First-principles data

CsPaS3 (Pm-3m, #221) by r²SCAN+rVV10 -> energy above competing phases -66 meV/atom
YZr2N5 (P4/mmm) by r²SCAN -> formation energy -1.31 eV per atom
TiBeSi (P63/mmc, #194), (11-24) face by r²SCAN -> work function 4.43 eV
CuP3 (I-42d, #122) by HSEsol -> volume 16.8 Å³ per atom
KZnP (P63/mmc, #194) by r²SCAN -> volume 24.1 Å³ per atom; vs experiment: volume = 24.48 Å³/atom (diffraction)
NaLiBe3O4 (C2/m, #12) by r²SCAN -> formation energy -2.47 eV per atom
ordered TaGa2.5Al0.5 (P-4m2, #115), (112) face by r²SCAN (remark: on (112), C next to Ta, H to Ga and Ta) -> energy of CH4's fragments side by side in r2SCAN 0.00 eV
LiCaLuMg3N4 (Pc, #7) by r²SCAN -> density 4.74 g/cm³, energy above competing phases 46 meV/atom, cohesive energy 4.32 eV/atom
Ta3W2PdSb (I4/mmm, #139) by r²SCAN -> bulk modulus 158 GPa
TiIr2Zn (Fm-3m, #225) by r²SCAN -> bulk modulus 250 GPa
V2MoO8 (Cmm2, #35) by HSE06 -> calculated least direct gap 2.61 eV, calculated band gap with spin-orbit coupling 2.12 eV
Na2Ca6Mn8Si15H3O42(BO3) (P1, #1), gap: HSE06, wavelength: 589, thickness: 500 by r²SCAN+U -> calculated Kane energy of the transition across the least direct gap 0.01 eV
Mo13N18 (P-62m) by r²SCAN -> shear modulus 217 GPa, Young's modulus 532 GPa
NaMgZnBeScSe5 (R3m, #160) by r²SCAN -> formation energy -1.33 eV per atom
Cs2Ba2HfNb2O10 (I4/mmm, #139) by r²SCAN -> mean surface energy of the equilibrium shape 0.21 J/m², share of the equilibrium shape on its main form of face 83 %, flatness of the equilibrium shape 9.02, elongation of the equilibrium shape 1, sphericity of the equilibrium shape 0.46
GdMg11AlSi11O36 (Pm, #6) by r²SCAN (remark: the magnetic order is undecided) -> magnetic moment 0.12 μB per atom
Mg7Zn5O12 (P4/mmm, #123) by r²SCAN -> volume 9.5 Å³ per atom
Mn9Bi8 (P-6m2, #187) by r²SCAN -> magnetic moment 1.67 μB per atom
lead hafnium oxide (R-3c, #167), element: O, temperature: 1200, vacancies: 2 by PET-MAD corrected by r²SCAN, by classical dynamics -> log10 of O's tracer diffusion coefficient (or its upper limit) at 1200 K with 2% of its sites empty, in dynamics under a potential corrected by DFT -7.25 cm²/s, log10 of O's ionic conductivity (or its upper limit) at 1200 K with 2% of its sites empty, in dynamics under a potential corrected by DFT -1.73 S/cm, activation energy of O's diffusion with 2% of its sites empty, in dynamics under a potential corrected by DFT 0.63 eV
ordered W3Ge0.5Si0.5 (P4mm, #99) by r²SCAN -> bulk modulus 277 GPa
Zr2Nb3AlGeSi2 (P21, #4) by r²SCAN -> bulk modulus 166 GPa
Ti20Ga9Sn6 (P63/mcm, #193) by r²SCAN -> density 6.32 g/cm³, energy above competing phases 31 meV/atom, cohesive energy 4.44 eV/atom, states at Fermi level 0.55 per eV per atom
LaMnTi2O6 (Pmc21) by r²SCAN -> density 5.45 g/cm³, energy above competing phases 65 meV/atom, cohesive energy 6.50 eV/atom
Ti2Ir2PtZn (C2/m), (310) surface by PBEsol -> work function 4.67 eV
Ca3GeO (R-3m) by HSE06 -> calculated band gap 1.23 eV; vs experiment: Ca3GeO (Imma): optical gap = 0.8 eV (from a Tauc plot for a direct gap, at room temperature, by diffuse reflectance, on a pressed powder)
CaHf(CN2)3 (R3c, #161) by r²SCAN+U ΔSCF, scaled to measurement -> estimated energy of Ce³⁺'s lowest 4f-5d absorption 3.11 eV
Ca4AgAsSe2 (I4/mmm, #139), neutral vacant silver site by r²SCAN+rVV10 -> change of the net moment by a vacancy 1 μB
Re4IrN (P-6m2, #187), (0001) face by r²SCAN -> work function 5.78 eV
Li2SrB13 (Cmmm, #65) by r²SCAN -> volume 9.4 Å³ per atom
MnZr(BO3)2 (R-3, #148) by r²SCAN+U -> magnetic moment 0.00 μB per atom
Rh3Nb4O14 (P42/mnm) by r²SCAN -> density 6.33 g/cm³, energy above competing phases 43 meV/atom, cohesive energy 6.08 eV/atom, states at Fermi level 0.07 per eV per atom
Be4TeSe3 (I-42m) by r²SCAN+rVV10 -> bulk modulus 75 GPa